Calculated properties

| Formula | Space group | Case | Method | Remark | Result | experiment |
|---|---|---|---|---|---|---|
| Mg3VO4 | Cmmm | - | r2SCAN | - | density 4.13 g/cm³; energy above competing phases 14 meV/atom; cohesive energy 5.43 eV/atom | - |
| Rb2SCl4(101) slab | I4/mmm | - | r2SCAN+rVV10 | - | surface energy 0.2 J/m² | - |
| Cu3NiO4 | P-1 | - | r2SCAN+U | - | volume 10 Å³ per atom | - |
| SrCaAu2As2 | Pnnm | - | HSE06 with spin-orbit coupling | - | band gap by HSE06 with spin-orbit coupling 0.00 eV; inversion energy by HSE06 (negative if inverted) -0.69 eV | - |
| Mn4Al3Si5 | P4mm | - | r2SCAN | - | shear modulus 72 GPa; Young's modulus 178 GPa | - |
| Fe2PdAg | P4/nmm | - | r2SCAN | - | density 9.63 g/cm³; energy above competing phases -3 meV/atom; cohesive energy 4.15 eV/atom; states at Fermi level 0.44 per eV per atom | - |
| CuTiS2 | Pmn21 | - | r2SCAN+rVV10 | the magnetic order is undecided | magnetic moment 0.0 μB per atom | - |
| Ti5W3In2 | Pmmm | - | r2SCAN | the magnetic order is undecided | largest atomic moment 0.59 μB; magnetisation 0.03 T; size of the spin polarisation at Fermi level 3 %; lead of parallel spins over the best other order 2 meV per magnetic atom | - |
| Sc2Co3Si(11-22) slab | P63/mmc | spin polarization neglected | PBEsol | - | work function 4.0 eV | - |
| Y2Fe3 | P4332 | - | a learned potential, on a structure that the potential relaxed and DFT didn't | - | volume by a learned potential, on a structure that it relaxed and DFT didn't 19.63 Å³ per atom; formation energy by a learned potential, on a structure that it relaxed and DFT didn't 0.361 eV per atom; energy above rivals by a learned potential, on a structure that it relaxed and DFT didn't 391 meV per atom | - |
| rocksalt RbI | Fm-3m | - | r2SCAN | - | density 3.48 g/cm³; cohesive energy 2.73 eV/atom | density = 3.55 g/cm³ (NaCl type), cohesive energy = 125.5 kcal/mol (298 K) |
| TaMn(111) slab | Pm-3m | spin polarization neglected | r2SCAN | - | work function 3.8 eV | - |
| marcasite CoS2 | - | - | r2SCAN | - | volume 14 Å³ per atom | CoS2 (Pa-3): volume = 14.16 Å³/atom (295 K, diffraction) |
| Mg3MnScN4 | P21/m | - | r2SCAN | - | magnetic moment 0.0 μB per atom | - |
| SrNbVO6 | P212121 | - | r2SCAN | - | formation energy -2.9 eV per atom | - |
| Y2Cr2O7 | I41/a | - | r2SCAN+U | - | shear modulus 99 GPa; Young's modulus 256 GPa | - |